First-principles data

* barium hexaboride (Pm-3m): HSE06 formation energy -0.46 eV/atom [experiment: formation enthalpy = -79.6 kcal/mol (298 K)]
* EuBiW2O9 (Pnma): B3LYP spin magnetic moment of Eu 5.89 Bohr magnetons
* holmium phosphate (I4_1/amd): HSEsol mean atomic volume 11.5 Å³ per atom [experiment: volume = 11.86 Å³/atom (diffraction)]
* KBiSe2 (R-3m), on the r2SCAN+rVV10 structure: evGW0 calculated bandgap energy 2.04 eV [experiment: band gap = 1.09 eV (powder, diffuse reflectance)]